Computed values

We ran LDA on trigonal HgZn5S5Se (P3m1) (-2.4% uniaxial strain along [0001], other dimensions held) and found that its computed energy band gap is 1.1 eV. When monoclinic Ag4HgGe2Te7 (Cc) is calculated with HSE06, the computed energy band gap is 0.7 eV. We ran B1WC on trigonal Ga6Te2Se3S (P3m1) and found that its computed energy band gap is 1.2 eV. We ran HSE06+D3 on orthorhombic C4H9NO3 (P212121) and found that its computed energy band gap is 7.0 eV. We ran LDA on PbRuO3 (P21/m) and found that its computed energy band gap is 0.3 eV. We ran PBEsol on tetragonal La6Sn3N2 (I4/mmm) and found that its computed energy band gap is 0.0 eV. We ran GW (G0W0@LDA) on cubic TiPdPb (F-43m) and found that its computed energy band gap is 0.5 eV. We ran HSE06+D3 on trigonal Hf2Sn3S2Se8 (P3m1) and found that its computed energy band gap is 1.2 eV. We ran r2SCAN on tetragonal AgCu2PSe4 (I-42m) and found that its computed energy band gap is 0.5 eV. We ran AK13 on PX-phase PbTiO3 (I4/m) (at 5 GPa) and found that its computed energy band gap is 2.7 eV. When orthorhombic NiCuAl (Imma) (at 4.5 GPa) is calculated with HISS, the computed energy band gap is 0.0 eV. We ran PBEsol on NiGaSe2 (P-4m2) and found that its computed energy band gap is 0.0 eV. When 3R-WS2 (+1% uniaxial strain along [1-100]) is calculated with HSE06+D3, the computed energy band gap is 1.7 eV. As measured, unstrained WS2 (3R, R3m) has an optical gap of 2.07 eV. We ran r2SCAN on hexagonal ZrAl2 (P6222) (on the lattice of ZrSi2) and found that its computed energy band gap is 0.0 eV. Measurements on unstrained ZrAl2 (P63/mmc) find a band gap of 0 eV (a metal, no gap). We ran PBEsol on Sb4MnSe8 (R-3m) (+0.8% biaxial strain in the (0001) plane) and found that its computed energy band gap is 0.0 eV. When tetragonal SnSi3C2Ge2 (P-4m2) is calculated with r2SCAN, the computed energy band gap is 0.0 eV. When tetragonal Cs2AgCuBr6 (I4/mmm) (+2% biaxial strain in the (001) plane) is calculated with PBEsol, the computed energy band gap is 0.0 eV. When C5H3ClN2O2 (P1) (at 4 GPa) is calculated with HSE06+D3(BJ), the computed energy band gap is 3.3 eV. When tetragonal La5Ag4Sn (P4/mmm) (+3.38% shear strain between [110] and [001]) is calculated with vdW-DF3-opt2, the computed energy band gap is 0.0 eV. When monoclinic Ba2Bi2O5 (P21/c) is calculated with r2SCANh, the computed energy band gap is 2.9 eV. We ran vdW-DF on orthorhombic Hf2Nb3MoN6 (Amm2) and found that its computed energy band gap is 0.0 eV. We ran LDA on Ti4Ir2Co (R-3m) and found that its computed energy band gap is 0.0 eV. We ran HSE06 on trigonal NaLi2YP2 (P-3m1) (on the lattice of NaLi2AcP2) and found that its computed energy band gap is 1.2 eV. When cubic Mg3CuN (Pm-3m) is calculated with TASK, the computed energy band gap is 0.0 eV. When monoclinic As2InSe4Cl (C2/m) is calculated with HSE06, the computed energy band gap is 1.5 eV. We ran r2SCAN on triclinic CuAgCdGeSe2Te2 (P1) (remark: doubtful: the gap is so narrow that the bands may be crossed or inverted) and found that its computed energy band gap is 0.1 eV. When hexagonal Gd2O2S (P-3m1) (+0.75% biaxial strain in the (11-20) plane) is calculated with PBEsol, the computed energy band gap is 1.9 eV. As measured, unstrained Gd2O2S (P-3m1) has an optical gap of 4.6 eV (roughly, at an unstated temperature). When trigonal HfTi4S10 (P-3m1) (-1.5% biaxial strain in the (0001) plane) is calculated with MS-PBEl, the computed energy band gap is 0.2 eV. We ran HSE06 on trigonal TiGe2O6 (P-31m) and found that its computed energy band gap is 3.7 eV. We ran HSE06 on trigonal In2TiF6 (P-3m1) and found that its computed energy band gap is 4.0 eV. We ran r2SCAN on tetragonal RbCu2Zn2As3 (P-4m2) and found that its computed energy band gap is 0.0 eV. When SnCd4S3Se2 (R3m) is calculated with HSE06, the computed energy band gap is 1.5 eV.